compound  symmetry  system  theory  remark  result  lab value
RuCo3PdSi10  Cm  at 12 GPa  DFT-PBEsol  -  density of states within about 0.4 eV of the Fermi energy 0.236 states/eV per atom  -
FeCo3PtNi3  P4mm  -  BLYP  -  density of states within about 0.2 eV of the Fermi energy 1.038 states/eV per atom; spin polarization ratio near the Fermi energy -65.79 %; maximum local spin moment 2.727 μB  -
Ta2NbAl9  Fmmm  -  WC  doubtful: it includes the strain energy of another functional's geometry  formation energy -0.4 eV atom⁻¹  -
ScTeCl  -  2D sheet  DFT (r2SCAN)  -  E_vac − E_CBM 4.9 eV  -
PbTiN2  R-3m  -  MACE-MPA-0 (machine-learned potential)  -  formation energy -0.4 eV atom⁻¹  -
PtNi3  Pmmm  +2.4% uniaxial strain along [010], other dimensions held  DFT-PBE  -  density of states within about 0.2 eV of the Fermi energy 1.577 states/eV per atom; spin polarization ratio near the Fermi energy -70.98 %; maximum local spin moment 0.683 μB  -
NiGaAlO4  Imma  -  DFT (r2SCAN)  -  maximum local spin moment 1.700 μB  -
1T-SnSe2  P-3m1  +1.5% uniaxial strain along [11-20]  PBE+D3(BJ)  -  avg. transverse strain ε_T -0.513 %  -
NdB6  Pm-3m  -  PET-OMat-S (machine-learned potential)  not the ground state  formation energy -0.5 eV atom⁻¹  formation enthalpy = -327 kJ/mol (at 298 K)
MgCd2Zn3Se6  P31m  +2.4% uniaxial strain along [1-100]  PBE+U  -  direction-averaged hole mass m_h (harmonic mean) 0.355 m0  -
TiMo3N4  P2/m  +1.6% biaxial strain in the (001) plane  optB88-vdW  -  density of states within about 0.2 eV of the Fermi energy 0.457 states/eV per atom  -
NaBiZr2O6  P4mm  -  DFT (r2SCAN)  -  computed minimum direct band gap 3.317 eV  -
Pt2Cu3  R-3m  -  DFT-PBE  -  density of states within about 0.2 eV of the Fermi energy 0.482 states/eV per atom  -
Li2NbBiO6  R3  -  DFT-PBEsol  -  lattice constant a 5.345 Å; lattice parameter c 14.31 Å; calculated density 5.791 g/cm3; average nearest-neighbour interatomic distance 2.014 Å  -
BiSbO4  P-4m2  at 15 GPa  DFT-PBEsol  -  lattice constant a 3.581 Å; lattice parameter c 5.471 Å; calculated density 9.345 g/cm3; average nearest-neighbour interatomic distance 2.163 Å; (V − V_0)/V_0 -8.276 %  -
Mg6Sb3As  R-3m  at 2 GPa  TPSS  -  cell volume per atom 27 A^3/atom  -
Cu3SbTe4  Pm-3m  -  revPBE  doubtful: it includes the strain energy of another functional's geometry  formation energy 0.2 eV atom⁻¹  -
fct FePt  -  -  LAK  -  magnetic moment 1.8 μ_B/atom  net moment = 1.7 μB/atom
α-BeBr2  -  +1.5% uniaxial strain along [001]  PBE+D3(BJ)  -  computed minimum direct band gap 5.454 eV  -
SnGeTe2  Pm  -  revPBE  -  computed minimum direct band gap 0.239 eV  -
GaC6  P6/mmm  -  optB88-vdW  doubtful: it includes the strain energy of another functional's geometry  formation energy 0.3 eV atom⁻¹  -
TiSiO4  P2  -  DFT-PBEsol  -  cell volume per atom 16 A^3/atom  -
Fe5B2Si  I4/mcm  +1.5% uniaxial strain along [001]  revTPSS  -  density of states within about 0.4 eV of the Fermi energy 0.730 states/eV per atom; spin polarization ratio near the Fermi energy -38.44 %; maximum local spin moment 2.225 μB  -
BiF3  Pnma  -3% biaxial strain in the (001) plane  DFT-PBE  -  lattice constant a 6.354 Å; b lattice parameter 6.892 Å; lattice parameter c 5.373 Å; calculated density 7.509 g/cm3; average nearest-neighbour interatomic distance 2.293 Å; minimum distance from F to its nearest neighbors 2.247 Å  BiF3 (Pnma): a = 6.56, b = 7.017, c = 4.845 Å (powder XRD, on the paper's own axes); unstrained BiF3 (cubic D03 type, Fm-3m): density = 8.73 g/cm³